ZrCo2Si2 in I4/mmm, #139, point defect Nb_{Zr}, sublattice concentration 1/5; PET-OMat-S (machine-learned potential); substitution energy: 1.2 eV
Ga4In2SeS5, atomically thin sheet; HSE03; ionization energy: 6.4 eV
GeSi2C2Sn in Cm, #8, point defect B_{Si}, sublattice concentration 1/10; DFT-PBEsol; density of states within about 0.4 eV of the Fermi level: 0.195 states/eV per atom
Al4ZnMgO8 in F-43m, #216; DFT-PBEsol; shear modulus (Hill average): 101.5 GPa; Young's modulus (Hill average): 260.0 GPa; highest zone-centre vibration of the computed cell: 750.1 cm⁻¹; energy of mixing from ZnAl2O4 and MgAl2O4 in the Fd-3m structure: -1.759 meV/atom; Poisson's ratio (Hill average): 0.280; longitudinal speed of sound in a polycrystal: 9.043 km/s
SnGe3SSe3 in R3m, #160, atomically thin sheet, 2L; rev-vdW-DF2; calculated band gap: 0.0 eV
Pb5SSe2Te2 in R3m; DFT-PBEsol; volume: 30 Å³/atom
CaMgSi (calcium magnesium silicide) in Pnma, #62, (001) surface plane, d_slab = 8.2 Å; DFT-HSE06; calculated band gap: 0.5 eV; vs measured: bulk CaMgSi (Pnma): band gap = 0.26 eV (photoemission)
GaS (gallium monosulfide) in R-3m, #166, point defect Pb_{Ga}, sublattice concentration 1/14; DFT (LDA); calculated gap between filled and empty levels: 0.000 eV
ScLuLa2O6 in R3, #146; DFT-PBEsol; hole mass (harmonic mean over directions): 1.103 m_e
Al4CuRu in I422, #97; PET-OMAD-S (machine-learned potential); lowest optical phonon at the zone centre (negative if imaginary): 142.4 cm⁻¹
Rh2O3 in R-3c, (0001) surface, 4.7 Å film; RPBE; work function: 5.0 eV
Na4Sb4Se7S in R3m, #160; DFT-PBEsol; volume: 25 Å³/atom